When a neutral Se vacancy in Pb2CdS2Se (P-3m1) (24-atom cell) is calculated with PBEsol, the mean outward shift of the defect site's first shell of neighbours is -0.115 Å and the largest shift of a host atom is 0.116 Å.
We ran PET-OMat-S (machine-learned potential) on trigonal RuCoNiAl₆(11-20) (P3m1) (t_film = 6.0 Å) and found that its surface energy is 1.4 J/m².
We ran PBE on C54 titanium disilicide(001) (Fddd) (t_film = 8.6 Å) and found that its work function is 3.7 eV. As measured, TiSi2 (Fddd) has a work function of 4.53 eV (photoemission in ultrahigh vacuum).
We ran PBEsol on tetragonal MgMnN₂(110) (I-42d) (t_film = 9.6 Å) (remark: doubtful) and found that its density of states within about 0.2 eV of the Fermi level is 0.659 states/eV per atom.
When a sheet of SnGeSSe (Pmc21) (4 layers) is calculated with rev-vdW-DF2 (remark: doubtful), the cleavage energy is 0.5 J/m².
We ran LDA on rhombohedral GeSe (R3m) and found that its shear modulus (Hill average) is 36.45 GPa, its Young's modulus (Hill average) is 89.77 GPa, its elastic constant C11 is 127.7 GPa, its elastic constant C12 is 30.04 GPa, its elastic constant C13 is 35.30 GPa and its elastic constant C33 is 65.96 GPa.
When cubic ordered Si₀.₈₇₅Ge₀.₁₂₅ (P-43m) is calculated with Tersoff (force field), the shear modulus (Hill average) is 53.00 GPa, the Young's modulus (Hill average) is 134.0 GPa, the energy of mixing from Ge and Si in the Fd-3m structure is 3.062 meV/atom, the Poisson's ratio (Hill average) is 0.264, the Vickers hardness (empirical estimate) is 8.002 GPa and the longitudinal speed of sound in a polycrystal is 7.759 km/s.
We ran WC on TaNbS4 (P2/m) (remark: doubtful: it includes the strain energy of another functional's geometry) and found that its energy of mixing from TaS2 and NbS2 in the P-3m1 structure is -2.267 meV/atom.
We ran AM05 on ZrMn₂ Laves phase (remark: doubtful: it includes the strain energy of another functional's geometry) and found that its energy of formation is -0.2 eV per atom. In experiments on it, the formation enthalpy is -74.1 kJ/mol (powder, high-temperature direct synthesis calorimetry).
We ran r2SCAN on a B dopant on a N site (BN) in rock-salt indium mononitride (1 out of 16) (remark: doubtful: the average over energy may be far from the value at the Fermi level itself, and can even change the other way) and found that its density of states within about 0.4 eV of the Fermi level is 0.229 states/eV per atom.
When monoclinic IrCoGeSi (P2₁) is calculated with r2SCAN (remark: doubtful: it includes the strain energy of another functional's geometry), the energy of formation is -0.3 eV per atom.
We ran PBE on a Si dopant on a Ga site (SiGa) in tetragonal ordered Ga₀.₅Al₀.₅P (P-4m2) (1 out of 8) and found that its lattice constant a is 3.872 Å, its lattice constant c is 5.518 Å, its mean distance from the doped site to its 4 nearest neighbours is 2.301 Å and its change in volume per atom is -0.932 %.